When SrMg5Au3 (Cmcm) is calculated with DFT-r2SCAN, the cell volume per atom is 23 A^3/atom. We ran DFT-r2SCAN on monoclinic Na2ZrGeSe4 (P2/m) and found that its cell volume per atom is 24 A^3/atom. When orthorhombic Sc5Ir6Al (Immm) is calculated with DFT-r2SCAN, the cell volume per atom is 16 A^3/atom. We ran DFT-r2SCAN on CuAl2S4 (I-42m) and found that its cell volume per atom is 20 A^3/atom. We ran r2SCAN+U on monoclinic Rb2PuBr6 (P2_1/c) and found that its cell volume per atom is 38 A^3/atom. We ran DFT-r2SCAN on NaSnVO5 (C2/c) and found that its cell volume per atom is 13 A^3/atom. When Fe2N (P-1) is calculated with DFT-r2SCAN, the cell volume per atom is 10 A^3/atom. When Fe2N (P-31m) is measured, the volume is 9.75 Å³/atom (diffraction). We ran r2SCAN+U+rVV10 on tetragonal K3CuCl5 (I422) and found that its cell volume per atom is 27 A^3/atom. We ran DFT-r2SCAN on monoclinic K2ZnPd2O6 (C2/m) and found that its cell volume per atom is 14 A^3/atom. We ran r2SCAN+rVV10 on monoclinic C8H8N2S2 (P2_1/c) and found that its cell volume per atom is 11 A^3/atom. When cubic NaEuHgSb (F-43m) is calculated with r2SCAN+rVV10, the cell volume per atom is 28 A^3/atom. When Ni3Au2Zn4 (C2/m) is calculated with DFT-r2SCAN, the cell volume per atom is 13 A^3/atom. When tetragonal Rb2KAcF8 (I-4m2) is calculated with DFT-r2SCAN, the cell volume per atom is 20 A^3/atom. When CsCoAmSe3 (Cmcm) is calculated with r2SCAN+rVV10, the cell volume per atom is 30 A^3/atom. We ran DFT-r2SCAN on monoclinic ordered Hf2NiSb0.5As0.5 (Pm) and found that its cell volume per atom is 18 A^3/atom. When TiNbSn (Cmcm) is calculated with DFT-r2SCAN, the cell volume per atom is 19 A^3/atom. We ran r2SCAN+rVV10 on monoclinic Ba6AsSe3S2 (C2/m) and found that its cell volume per atom is 35 A^3/atom. When trigonal AcNiOsO6 (P312) is calculated with r2SCAN+U, the cell volume per atom is 14 A^3/atom. When orthorhombic NiAsS (Pmn2_1) is calculated with DFT-r2SCAN, the cell volume per atom is 16 A^3/atom. In experiments on NiAsS (P213), the volume is 15.34 Å³/atom (diffraction). We ran DFT-r2SCAN on Ni2CoSe4 (Cm) and found that its cell volume per atom is 17 A^3/atom. When CsBiCdI6 (P312) is calculated with r2SCAN+rVV10, the cell volume per atom is 49 A^3/atom. We ran r2SCAN+U on monoclinic CoSbF5 (C2/c) and found that its cell volume per atom is 13 A^3/atom. We ran DFT-r2SCAN on tetragonal IrGa3 (P4_2/mnm) and found that its cell volume per atom is 18 A^3/atom. We ran DFT-r2SCAN on BaCaRhIn2 (P4/mmm) and found that its cell volume per atom is 29 A^3/atom. We ran DFT-r2SCAN on TiRhSi2 (Pnma) and found that its cell volume per atom is 14 A^3/atom. We ran DFT-r2SCAN on tetragonal NaTlCdF6 (P4_2nm) and found that its cell volume per atom is 15 A^3/atom. When tetragonal La2IrSn8 (P4/mmm) is calculated with DFT-r2SCAN, the cell volume per atom is 26 A^3/atom. When triclinic C6H16Cl4N2O4Pd (P-1) is calculated with r2SCAN+rVV10, the cell volume per atom is 11 A^3/atom. In experiments on C6H16Cl4N2O4Pd (P-1), the volume is 11.65 Å³/atom (296 K, diffraction). When Ti3Pt2Au (P4/mmm) is calculated with DFT-r2SCAN, the cell volume per atom is 16 A^3/atom. We ran r2SCAN+rVV10 on rhombohedral BaAl2Sb2 (R-3m) and found that its cell volume per atom is 31 A^3/atom. We ran r2SCAN+rVV10 on monoclinic SiTeI (C2/m) and found that its cell volume per atom is 35 A^3/atom. When monoclinic BiPdIn2S6 (P2_1/m) is calculated with r2SCAN+rVV10, the cell volume per atom is 25 A^3/atom.